At the r2SCAN+rVV10 level, tetragonal Zr2As3Se in No. 99 shows a formation energy of -1.12 eV atom⁻¹. In experiments on YPtSb (F-43m), the band gap is 0.16 eV (high-temperature resistivity). At the HSE06 level, half-Heusler YPtSb shows a computed direct gap Eg^dir of 0.89 eV. At the a hydrogen-like model (on r2SCAN+rVV10's band mass) level, Zn at the As position in tetragonal ordered Mg0.5Hg0.5SnAs2 in No. 82 (remark: a hydrogen-like estimate) shows a DD-RSH-CAM donor transition level below the conduction band minimum of 0.00 eV and a deepest defect level from the nearest band edge (DD-RSH-CAM) of 0.00 eV. According to the study of a defect (r2SCAN+rVV10, against HSE06's band edges), the H interstitial in rhombohedral aluminum sulfide AlS in No. 160 has an E_f(defect) at EF = (EV + EC)/2 for the most favorable chemical potentials of 0.71 eV. At the r2SCAN+rVV10 level, cubic intermetallic Er4PdHg in No. 216 shows an atomic volume of 24.7 Å³ per atom. According to r2SCAN+rVV10, CsCl-type RuGa has a G of 107 GPa and a Young's modulus of 280 GPa. According to r²SCAN, triclinic intermetallic MnFe4Ga in No. 2 has an elongation of the Wulff shape of 1.02, a degree of flatness of the equilibrium particle shape of 1.04, a percentage of total facet area from the dominant form in the equilibrium morphology of 11 %, an area-weighted mean surface energy from the Wulff construction of 2.015 J/m^2, a formation energy of a 5 nm nanoparticle of 0.150 eV atom⁻¹ and an equilibrium crystal shape (ECS) sphericity Ψ of 0.96. According to r²SCAN, the monoclinic barium gallium oxide BaGa4O7 (001) surface in No. 15 (remark: with the NH3 split) has a cation-site NH3 adsorption energy of -1.61 eV. According to r2SCAN+U, monoclinic Ba7La16Cu4Pt4VO40 in No. 5 has an atomic volume of 15.5 Å³ per atom. According to r2SCANh, triclinic Bi15O21(BO3) in No. 1 has a computed E_gap with SO coupling of 3.37 eV, a density ρ of 8.07 g/cm^3 and an energy above the lowest-energy combination of other phases of 31 meV per atom. At the r²SCAN level, rhombohedral intermetallic RbAc3Pt8 in No. 160 shows an atomic volume of 21.0 Å³ per atom. According to r²SCAN, the orthorhombic intermetallic NbVCo (101) surface in No. 38 has a surface energy γ of 2.87 J/m^2.